DFT results

At the PET-MAD-S 1.6+D3(BJ) (machine-learned potential) level, Ba2Ag5BiSe3S3 (Cm, monoclinic) shows an isotropic aggregate VS of 1.754 km/s and a Debye temperature from elastic constants of 201.7 K.

According to HSE06, Y2PtNi (P4/mmm, tetragonal) has a wavenumber of the lowest-lying optical phonon at the Brillouin zone centre (negative if imaginary) of 83.89 1/cm.

According to r2SCAN, K2RbSc3S6 (Cm, monoclinic) has a wavenumber of the lowest-lying optical phonon at the Brillouin zone centre (negative if imaginary) of 88.93 1/cm, a relative permittivity εr (electronic contribution, averaged over directions) of 5.072 and a direction-averaged n(0) of 2.252.

At the LDA level, 3R-GaSe (under uniaxial strain of +2% in the [1-100] direction, other dimensions fixed) shows a wavenumber of the lowest-lying optical phonon at the Brillouin zone centre (negative if imaginary) of 55.41 1/cm.

According to r2SCAN, InGaTe (P3m1) (+1% uniaxial strain along [0001]) has a wavenumber of the lowest-lying optical phonon at the Brillouin zone centre (negative if imaginary) of 65.28 1/cm.

According to r2SCAN, Zn2GeO4 (I-42m) has a formation enthalpy of -1.72 eV atom⁻¹.

According to PBEsol, NiPd5 (P-62m, hexagonal) has an elastic stiffness constant C33 of 302.6 GPa, an elastic stiffness constant C44 of 38.06 GPa, a νH of 0.376, a vL (polycrystal) of 4.862 km/s, an isotropic aggregate VS of 2.169 km/s and a Debye temperature from elastic constants of 302.0 K.

According to optB88-vdW, KGeO6I (P312, trigonal) (+1.2% [1-100] uniaxial strain) has a calculated bandgap of 1.54 eV.

At the PET-OMat-S (machine-learned potential) level, Fe3InAl2 (P4/mmm, tetragonal) (remark: without LO-TO splitting) shows a highest optical phonon frequency at Γ of 332 1/cm.

According to AM05, LiAg2La3O6 (C2/m) (remark: doubtful) has a direction-averaged hole mass mh (harmonic mean) of 1.761 mₑ.

At the r2SCAN level, NbW5 (P-1, triclinic) shows a density of states within about 0.4 eV of the Fermi energy of 0.379 states/eV per atom and a frequency of the highest optical mode at Γ in the computed cell of 278.1 1/cm.

At the HSE06 level, LaRhAsO (P4/nmm, tetragonal) shows a calculated bandgap of 0.00 eV.

When unstrained CdS (F-43m) is measured, the volume is 24.81 Å³/atom (diffraction). According to LAK, zinc-blende CdS (-0.5% [001] uniaxial strain) has a volume of 26.5 Å³ per atom.

According to PBEsol, Sn2OFI (Cmme) has a bulk modulus B of 41 GPa.

At the optB88-vdW level, Mn2CoPt9 (P-3m1, trigonal) (remark: not the ground state; doubtful: it includes the strain energy of another functional's geometry) shows a formation enthalpy of -0.21 eV atom⁻¹.

According to rev-vdW-DF2, LaNiAgGa (R3m, rhombohedral) (at the lattice parameters of LaNiCuGa) has a calculated bandgap of 0.00 eV.